DFT results

[DFT-PBEsol] cubic Co₂Si (space group Fm3̄m): mean atomic volume = 12 Å3/atom [experiment: Co2Si (Pnma): volume 10.89 Å³/atom (diffraction)]
[SG4] trigonal Cs₂NiO₆Te (space group P3̄m1): mean atomic volume = 18 Å3/atom
[DFT-PBEsol] orthorhombic Co₄Ir₂MoTi (space group Amm2): E_f = -0.3 eV/atom
[SCAN+rVV10] tetragonal Al₃CuP₂Te₂ (space group P4̄m2): electron band mass = 0.40 mₑ
[DFT (LDA)] tetragonal Ca₂ClCrO₃ (space group P4/nmm): mean atomic volume = 13 Å3/atom
[DFT-PBEsol] tetragonal Al₂As₃In₄Sb₃ (space group P4̄m2): mean atomic volume = 29 Å3/atom
[PET-OMat-S (machine-learned potential)] monoclinic B₂GaInP₄ (space group C2), C2 ordered phase: polycrystalline longitudinal sound velocity = 6.615 km/s, transverse acoustic velocity v_T in polycrystalline form = 3.799 km/s, Debye characteristic temperature from elastic data = 488.7 K
[PET-OMat-S (machine-learned potential)] monoclinic In₄S₄Si (space group Cc) (remark: doubtful: it relaxed to a cell whose proportions differ from the given one's by over 8%): mean atomic volume = 28 Å3/atom
[vdW-DF-cx] Pb3CdSe4 (space group I4/mmm) (remark: doubtful: it includes the strain energy of another functional's geometry): E_f = -0.6 eV/atom
[r2SCAN+rVV10] trigonal MoS₆SnV (space group P3m1): E_f = -0.7 eV/atom
[rVV10] Pb4H6Cl10Si4 (space group P-1), at 3 GPa: electron band mass = 0.44 mₑ
[DFT-HSE06] tetragonal GeHf₂O₈Sn (space group I4̄m2), shear strain of +2.25% between the [110] and [001] directions: theoretical minimum direct band gap = 5.079 eV